{"compound": "C11b NbSi2", "method": "LDA", "V/N [Å³ per atom]": 14.3, "observed": "NbSi2 (P6222): volume 14.60 Å³/atom (diffraction)"}
{"compound": "Au3Bi", "space_group": "Fm-3m, #225", "method": "MACE-MPA-0 (machine-learned potential)", "V/N [Å³ per atom]": 21.0}
{"compound": "ZrPd4AuZn2", "space_group": "R-3m, #166", "system": "2.5 GPa", "method": "PBE", "V/N [Å³ per atom]": 15.9}
{"compound": "ordered Sc0.75In0.25N", "space_group": "C2/m, #12", "system": "-1.5% (001) biaxial strain", "method": "PET-OMAD-S+D3(BJ) (machine-learned potential)", "V/N [Å³ per atom]": 11.0}
{"compound": "Ag", "space_group": "Im-3m, #229", "method": "revPBE", "V/N [Å³ per atom]": 18.4, "observed": "Ag (Fm-3m): volume 17.05 Å³/atom (293 K, diffraction)"}
{"compound": "ordered Sn0.125Si0.375Ge0.5", "space_group": "R3m, #160", "system": "-2.4% (10-10) biaxial strain", "method": "SevenNet-0 (machine-learned potential)", "V/N [Å³ per atom]": 23.0}
{"compound": "ordered In0.75Ga0.25P0.25Sb0.75", "space_group": "Pmm2, #25", "system": "+2.25% (001) biaxial strain", "method": "MACE-MPA-0 (machine-learned potential)", "V/N [Å³ per atom]": 32.4}
{"compound": "CaH12O6Br2", "space_group": "P321, #150", "system": "uniaxially strained by +0.5% along [0001]", "method": "PBEsol", "V/N [Å³ per atom]": 10.4, "observed": "unstrained CaH12O6Br2 (P321): volume 11.04 Å³/atom (diffraction)"}
{"compound": "rocksalt InP", "space_group": "Fm-3m, #225", "method": "PET-MAD-S 1.6 (machine-learned potential)", "V/N [Å³ per atom]": 20.7, "observed": "InP (F-43m): volume 25.03 Å³/atom (diffraction)"}
{"compound": "ordered Si2.5Ge0.5C2", "space_group": "R3m, #160", "system": "5 GPa", "method": "PET-OMat-S (machine-learned potential)", "V/N [Å³ per atom]": 12.1}
{"compound": "Al2Te3", "space_group": "P-3m1, #164", "method": "PBE+D3(BJ)", "V/N [Å³ per atom]": 26.6}
{"compound": "AlB3N4", "space_group": "P3m1, #156", "system": "-2% (11-20) biaxial strain", "method": "GFN1-xTB (tight binding)", "V/N [Å³ per atom]": 7.0}